Calculated properties

Formula	Space group	System	Functional	Remark	Theoretical bandgap energy [eV]	experiment
CI2Se4	Pna21	-	r2SCAN+D3(BJ)	doubtful: it relaxed to a cell whose proportions differ from the given one's by over 8%	1.6	-
orthorhombic antiperovskite Sr3SiO	-	+6.75% shear strain between [010] and [001]	PBEsol0	-	1.3	Sr3SiO (Pnma): optical gap = 0.84 eV (from a Tauc plot for a direct gap, at room temperature, by diffuse reflectance, on a pressed powder)
Hf2CoIn	#123	spins alternating (110) planes	PBEsol+SOC	-	0.0	-
TiNiB	#164	-	TPSS	-	0.0	-
CdS	P3m1	-	PBEsol	-	1.0	CdS (hexagonal (greenockite)): band gap = 2.42 eV (direct)
Cu2HgSnSSe3	#8	-	r2SCAN	-	0.0	-
Cr2B3	Cmcm	-	LAK	-	0.0	-
CSe2	#136	-	rVV10	-	1.9	-
Cd3Zn2Se5	Imm2	-	SG4	-	0.7	Cd0.6Zn0.4Se (alloy, hexagonal wurtzite, P63mc): band gap = 2.2 eV (film, 300 K, optical transmission)
Cs2InBiI6	#225	-	LC-ωPBE	doubtful: the run may have ended in a false, metastable or unconverged electronic or spin state	6.3	-
ordered Fe2Ga0.5Al2.5	#123	spins ferromagnetic	LDA	-	0.0	-
Mo4CoRh	#216	on the lattice of Cr4CoRh	HSE06	-	0.0	-
LuVN2	P63/mmc	on the lattice of LuNbN2	HSE06	-	0.6	-
AuPbBi	#156	+1% biaxial strain in the (0001) plane	HSE06	-	0.0	-
CsAgCdSe2	#119	-	GW (G₀W₀@r2SCAN)	-	1.9	-
IrNi3Ag6Al2	#156	on the lattice of IrNi3Cu6Al2	LDA	-	0.0	-
ordered BaZn3.5Cd0.5	#115	+2% uniaxial strain along [110]	rSCAN	-	0.0	-
scheelite-type ZrGeO4	-	+2.25% shear strain between [100] and [001]	r2SCAN	-	4.5	-
CsRbP2O5	#1	-	HSE06	-	5.7	-
Hf2Ta3As4	#8	-	WC	-	0.0	-
monoclinic MgWO4	-	-	HSE06	-	4.9	band gap = 4.06 eV (wolframite, monoclinic)
Sc4CoCu3	#123	-1.2% biaxial strain in the (001) plane	HSE06	-	0.0	-
MoAg	R-3m	-	LDA	-	0.0	-
Ni7Ir	P4/mmm	-	HSE06	-	0.0	-
AuCuBr6	#148	-	r2SCAN0	doubtful	1.0	-
Ti5Te4	#87	-3% uniaxial strain along [110], other dimensions held	GAM	-	0.0	-
PtPd3Ge2Si2	#99	-	r2SCAN	-	0.0	-
DyNbO4	#15	-	HSE06	-	5.2	band gap = 4.9 eV (monoclinic fergusonite, powder, 300 K, diffuse reflectance)
KSbF4	#5	-	PBEsol	-	4.3	-
FeCo2Ni	I-4m2	+0.8% biaxial strain in the (001) plane	HSE06	-	0.0	-
Nb6Mg3Ag	#38	on the lattice of Nb6AgHg3	HSEsol+SOC	-	0.0	-
PbHg3S2Se2	#42	-	M08-HX	-	3.4	-